DFT results

compound, space group, system, observed, functional, remark, result
monoclinic Na₂ZrGe₂O₇, C2/c, -, -, r2SCAN, -, total magnetic moment per atom 0.00 μB/atom
CrAsO4, P21/c, -, -, r2SCAN, -, theoretical density 5.55 g/cc; energy above the convex hull of competing phases -36 meV per atom; E_coh per atom 4.75 eV per atom
B1 scandium phosphide, -, -, volume = 18.74 Å³/atom (diffraction), PBE, -, volume 18.7 A^3/atom
tetragonal SrAl₂ThO₆, P4/mmm, -, -, "the learned potential PET-MAD, at its own relaxed structure and not DFT's", -, volume from machine-learning force field relaxation without DFT refinement 10.68 A^3/atom; ML-potential formation energy at its own relaxed geometry -3.583 eV per atom; ML-potential energy above competing phases at the potential's own optimised structure -2 meV per atom
WTeSe, Pm, -, -, HSE06, -, "computed smallest direct band-gap energy Eg,dir 1.49 eV"
V2O3F, Imma, -, -, "r²SCAN+U+rVV10 fit to orders, mean field", -, mean-field Curie temperature from energy mapping 283 K
orthorhombic Cs₂Li₂TiS₄, C222, -, -, r²SCANh, -, computed band gap 3.42 eV
monoclinic NiTaTe, P2₁/m, -, -, PBE, -, theoretical density 9.57 g/cc; energy above the convex hull of competing phases 109 meV per atom; E_coh per atom 5.36 eV per atom; electronic density of states at the Fermi level N(EF) 0.63 per eV per atom
NiMn12Cl21F5, P1, -, -, r²SCAN+U+rVV10, the magnetic order is undecided, saturation magnetization 0.86 T
Cs2NaMoF6, Fm-3m, -, -, r²SCAN+U, -, formation enthalpy -3.03 eV per atom
hexagonal terbium(III) oxide (Tb₂O₃), P6₃22, -, Tb2O3 (C2/m): volume = 14.19 Å³/atom (diffraction), r2SCAN, -, volume 15.5 A^3/atom
tetragonal SrAgTeCl, P4/nmm, -, -, r²SCAN+rVV10, -, theoretical density 5.66 g/cc; energy above the convex hull of competing phases 18 meV per atom; E_coh per atom 3.85 eV per atom
hexagonal lithium chloride (LiCl), P6₃/mmc, -, -, r²SCAN0, -, total magnetic moment per atom 0.00 μB/atom
tetragonal ScTi₂AlGe, P4/nmm, -, -, PBE, -, volume 17.7 A^3/atom
orthorhombic K₂NiPt₂Se₄, Fmmm, -, -, r²SCAN+rVV10, -, formation enthalpy -0.74 eV per atom
monoclinic zinc metaphosphate (ZnP₂O₆), P2₁, -, -, DD-r²SCANH with spin-orbit coupling, -, offset of the lowest direct gap above the band gap computed with DD-r²SCANH 0.08 eV
orthorhombic Os₃Ir₂Be₃B, Amm2, -, -, r2SCAN, -, total magnetic moment per atom 0.00 μB/atom
Li2ZrP2, P-3m1, -, -, r²SCAN+rVV10, -, formation enthalpy -1.08 eV per atom
BeCr2TiO6, R3, -, -, r²SCAN+U, -, volume 9.5 A^3/atom
MgO2H2(O2), P21/c, no spin, -, r2SCAN, -, volume 7.8 A^3/atom
PdCrF6, R-3, -, -, r²SCAN+U, -, "computed smallest direct band-gap energy Eg,dir 0.87 eV"
tetragonal Cs₂Cd₂In, I4/mmm, -, -, r2SCAN, -, total magnetic moment per atom 0.00 μB/atom
CuAlSnSe4, P222, -, -, r²SCAN with spin-orbit coupling, -, "Rashba parameter at the conduction band minimum (r2SCAN) 0.19 eV Å; proportion of conduction band edge spin polarization along one axis, r2SCAN meta-GGA 50 %; overall uniaxial spin fraction at the conduction band minimum in r²SCAN 50 %; valence-band-edge valley splitting calculated with r²SCAN 0.000 meV"
orthorhombic Tl₂HgBr₄, Pbam, -, -, r²SCAN+rVV10, -, computed band gap 2.07 eV
BeCoCl4, I-4, -, -, r²SCAN+U, -, volume 23.7 A^3/atom
monoclinic IrSbP, P2₁/c, -, -, HSE06, -, computed band gap 1.49 eV
monoclinic MgGeB₂O₆, C2/c, -, -, HSE06, -, "computed smallest direct band-gap energy Eg,dir 6.58 eV"
Rb2InGaF6, Fm-3m, -, -, GW (G0W0@r²SCAN), -, computed band gap 6.20 eV
cubic GaCr₄S₈, F4̄3m, -, -, PBE, -, volume 18.0 A^3/atom
cubic Dy₂PdHg, Fm3̄m, -, -, PBE, -, volume 23.6 A^3/atom
monoclinic CsAg₂ICl₂, P2₁/m, -, -, DD-r²SCANH with spin-orbit coupling, -, offset of the lowest direct gap above the band gap computed with DD-r²SCANH 0.00 eV
hexagonal ordered Na₀.₅Li₀.₅Se, P6̄2m, -, -, "the learned potential PET-MAD, at its own relaxed structure and not DFT's", -, "MLIP-relaxed volume 23.16 A^3/atom; formation energy from a machine learning potential at its own optimized geometries -0.967 eV per atom; formation energy with respect to competing phases, with relaxations and energies from the same ML interatomic potential 83 meV per atom"